Simulation summary

monoclinic manganese carbonate (P2/c, No. 13)
functional: r²SCAN+U+rVV10
calculated minimum direct band gap: 4.23 eV

monoclinic MgCd2WO6 (C2/m, No. 12)
functional: HSEsol
calculated minimum direct band gap: 3.98 eV
ρ_calc: 7.83 g/cm³
signed distance to the hull of all other phases (positive above): 27 meV per atom

orthorhombic CsPd2AuS4 (Cmmm, No. 65)
functional: hybrid DFT (HSE06)
calculated minimum direct band gap: 1.87 eV

trigonal Ge2Sb2TeI5 (P3m1, No. 156)
functional: hybrid DFT (HSE06)
calculated minimum direct band gap: 0.51 eV

tetragonal LaCuNb2O7 (P4/mmm, No. 123)
functional: hybrid DFT (HSE06)
calculated minimum direct band gap: 2.37 eV

AgPdF3 (I4/mcm)
functional: hybrid DFT (HSE06)
calculated minimum direct band gap: 3.24 eV

Cs3As5O9 (P31m)
functional: hybrid DFT (HSE06)
calculated minimum direct band gap: 4.53 eV

YbVO4 (F-43m)
functional: DFT (r2SCAN)
calculated minimum direct band gap: 0.90 eV
experimental value: YbVO4 (I41/amd): optical gap 3.79 eV (at an unstated temperature, by optical absorption, on a single crystal)

orthorhombic CaCo2O4 (Pmmn, No. 59)
functional: r²SCAN+U
calculated minimum direct band gap: 2.78 eV

SnSb2Te4 (R-3m)
functional: hybrid DFT (HSE06)
calculated minimum direct band gap: 0.27 eV

tetragonal AgCuI2 (I-42d, No. 122)
functional: hybrid DFT (HSE06)
calculated minimum direct band gap: 2.43 eV

Rb2CuRhCl6 (C2/c)
functional: HSEsol
calculated minimum direct band gap: 2.25 eV
ρ_calc: 3.56 g/cm³
signed distance to the hull of all other phases (positive above): 8 meV per atom

monoclinic TlMn3O6 (C2/m, No. 12)
functional: hybrid DFT (HSE06)
calculated minimum direct band gap: 1.94 eV

Cs2AgBi (Cmme)
functional: hybrid DFT (HSE06)
calculated minimum direct band gap: 1.41 eV

cubic K6HgCl8 (Fm-3m, No. 225)
functional: hybrid DFT (HSE06)
calculated minimum direct band gap: 4.16 eV

monoclinic hafnium tungstate (P2/c, No. 13)
functional: r²SCANh
calculated minimum direct band gap: 4.79 eV
calculated fundamental gap including spin–orbit effects: 4.63 eV
ρ_calc: 8.14 g/cm³
signed distance to the hull of all other phases (positive above): 53 meV per atom

tetragonal KTlCl2 (P4/mmm, No. 123)
functional: r²SCAN+rVV10
calculated minimum direct band gap: 4.05 eV

Ho2(BF4)3F3 (Pc)
functional: hybrid DFT (HSE06)
remark: 4f levels left out
calculated minimum direct band gap: 9.59 eV

trigonal W3Se4Br4 (P3m1, No. 156)
functional: hybrid DFT (HSE06)
calculated minimum direct band gap: 1.54 eV

cubic Lu2Th2O7 (Fd-3m, No. 227)
functional: DFT (r2SCAN)
calculated minimum direct band gap: 2.74 eV

KBrF4 (P4/mmm)
functional: PBE0
calculated minimum direct band gap: 5.76 eV
ρ_calc: 2.71 g/cm³
signed distance to the hull of all other phases (positive above): 28 meV per atom

tetragonal K2CoPtF6 (P4/m, No. 83)
functional: r²SCAN+U
calculated minimum direct band gap: 1.86 eV

hexagonal cesium thorate (P63/mcm, No. 193)
functional: hybrid DFT (HSE06)
calculated minimum direct band gap: 4.01 eV
calculated fundamental gap including spin–orbit effects: 3.54 eV

rhombohedral BaSrS2 (R-3m, No. 166)
functional: r²SCAN+rVV10
calculated minimum direct band gap: 2.88 eV